Formula & Space group & System & Method & Average volume per atom [Å³ per atom] & experiment \\
\hline
NaLiSe & F-43m & - & GGA-PBE & 22.8 & - \\
Ti2CSn MAX phase & - & uniaxially strained by +2% along [0001] & GGA-PBEsol & 14.7 & - \\
Y3ZrB8 & P6/mmm & - & GGA-PBEsol & 11.4 & - \\
A-type scandia & - & - & PET-OMAD-S (machine-learned potential) & 10.8 & Sc2O3 (Ia-3): volume = 11.96 Å³/atom (diffraction) \\
magnesium zinc sulfide MgZn2S3 & I-4m2 & - & PET-OMat-S (machine-learned potential) & 21.1 & - \\
wurtzite aluminum nitride & P63mc & (0001) biaxial strain, ε = +1% & GGA-PBEsol & 10.6 & unstrained AlN (P63mc): volume = 10.43 Å³/atom (diffraction) \\
Li2CaGeO4 (lithium calcium germanate) & I-42m & (001) biaxial strain, ε = +3% & GGA-PBEsol & 11.0 & unstrained Li2CaGeO4 (I-42m): volume = 10.89 Å³/atom (diffraction) \\
KI (potassium iodide) & Fm-3m & - & DFT-LDA & 39.5 & volume = 43.78 Å³/atom (diffraction) \\
rock-salt titanium monocarbide & - & - & MS2 & 10.1 & volume = 10.13 Å³/atom (diffraction) \\
rock-salt silver(I) bromide & - & - & GGA-PBEsol & 22.8 & volume = 24.07 Å³/atom (diffraction) \\
alpha-titanium & P63/mmc & (0001) biaxial strain, ε = +0.8% & GGA-PBEsol & 16.9 & unstrained Ti (P63/mmc): volume = 17.64 Å³/atom (diffraction) \\
ordered ZnSe0.5Te0.5 & P-4m2 & - & PET-MAD-S 1.6 (machine-learned potential) & 25.6 & - \\